Simulation summary

Q: What does r2SCAN+SOC give for magnesium on the gold site in fluorite-type AuIn2 (1 in 8) (remark: doubtful)?
A: The substitution energy is 1.37 eV.

Q: What does r2SCAN+D3(BJ) give for Pd7SnP2 (Fmmm)?
A: The density of states within about 0.2 eV of the Fermi level is 0.438 states/eV per atom.

Task: estimate the HSE06 result for a nanosheet of titanium disulphide (TiS2).
Answer: ionization energy 6.30 eV

Task: estimate the HSE06 result for neutral rhodium on the cobalt site (site 1 of 2) in RhCo2Ni3Al6 (Amm2) (24-atom cell, from the pure elements) (remark: doubtful: it includes the strain energy of another functional's geometry).
Answer: defect formation energy -1.75 eV

Q: What does PET-MAD-S 1.6 (machine-learned potential) give for CsRbK4Br6 (C2/m)?
A: The bulk modulus is 13 GPa.

Task: estimate the r2SCAN result for Mn substituting for Co in RhCoZnSn (F-43m) (12.5% Mn).
Answer: density of states within about 0.4 eV of the Fermi level 0.420 states/eV per atom, spin polarisation near the Fermi level 0.94 % and largest spin moment on one atom 3.541 μB

Task: estimate the r2SCAN+rVV10 result for BaMg2Sn2 (P4/nmm).
Answer: energy of formation -0.60 eV/atom

Q: What does PET-MAD-S 1.6 (machine-learned potential) give for a neutral Sr vacancy in Sr2Au4InGa3 (P-4m2) (30-atom cell, from the pure elements)?
A: The defect formation energy is 3.37 eV.

Task: estimate the MACE-MPA-0 (machine-learned potential) result for neutral interstitial lanthanum in La6Al2O (Fm-3m) (36-atom cell, from the pure elements).
Answer: defect formation energy 1.45 eV

Q: What does HSEsol give for NiTa2O6 (P42/mnm)?
A: The largest spin moment on one atom is 1.750 μB.
Measurements on it find an ordered moment of 1.93 μB (for Ni, at 2 K, by neutron diffraction, on a powder).

Q: What does HSE06 give for the (010) surface of YSc5S6 (C2/m) (16.5 Å film)?
A: The density of states within about 0.2 eV of the Fermi level is 0.340 states/eV per atom.

Task: estimate the PBEsol result for the (100) surface of Pb4CdS3Se2 (I4mm) (8.4 Å film).
Answer: ionization energy 4.71 eV

Task: estimate the LMBJ result for Sr3CaHf4O12 (Pm).
Answer: computed widest gap near the Fermi level 5.940 eV and computed gap between filled and empty levels 5.940 eV

Task: estimate the r2SCAN result for a neutral silicon vacancy defect (next to 1 Ge, 5 Mo and 3 Ti) in Ti5Mo5Ge3Si3 (Cm) (32-atom cell).
Answer: mean outward shift of the defect site's first shell of neighbours -0.078 Å and largest shift of a host atom 0.165 Å

Task: estimate the PBEsol result for CuCrO4 (C2/c).
Answer: density of states within about 0.4 eV of the Fermi level 0.275 states/eV per atom

Task: estimate the PBEsol result for the (11-20) surface of Sr2PdGa3 (P-6m2) (8.7 Å film).
Answer: surface energy 0.97 J/m2

Q: What does PBEsol+DMFT give for the (010) LiVTiSe4 surface (Cm) (5.2 Å film)?
A: The largest lasting moment of a d shell in the paramagnet is 1.888 μB and the largest instantaneous moment of a d shell is 2.347 μB.

Q: What does HSE06 give for the (001) YAgS2 surface (P-42_1m) (8.2 Å film)?
A: The computed band gap is 3.07 eV.

Q: What does vdW-DF-cx give for iodine on the selenium site (site 1 of 3) in Hg5ZnS3Se3 (P3m1) (1 in 9) (remark: doubtful: it includes the strain energy of another functional's geometry)?
A: The substitution energy is -0.02 eV.

Q: What does HSE06 give for HfTa (Pm-3m)?
A: The computed band gap is 0.00 eV.

Q: What does r2SCAN give for YGe (Pnma)?
A: The lattice constant a is 7.968 Å, the lattice constant b is 3.940 Å, the lattice constant c is 5.784 Å, the density is 5.909 g/cm³, the mean distance to the nearest neighbour is 2.810 Å and the shortest distance between two atoms is 2.652 Å.

Q: What does PBEsol+DMFT give for the (111) Ni6In2N surface (Fm-3m) (13.0 Å film)?
A: The largest lasting moment of a d shell in the paramagnet is 0.131 μB, the largest instantaneous moment of a d shell is 1.047 μB and the mass enhancement of the quasiparticles is 1.577.

Q: What does r2SCAN give for neutral iron on the gold site in FeRh4AuGa2 (P4/mmm) (32-atom cell, from the pure elements) (remark: doubtful: it includes the strain energy of another functional's geometry)?
A: The defect formation energy is -1.08 eV.

Q: What does HSE06 give for a neutral oxygen vacancy defect (site 2 of 3) in a sheet of diarsenic trioxide (As2O3) (20-atom cell)?
A: The computed widest gap near the Fermi level is 3.688 eV and the computed gap between filled and empty levels is 3.688 eV.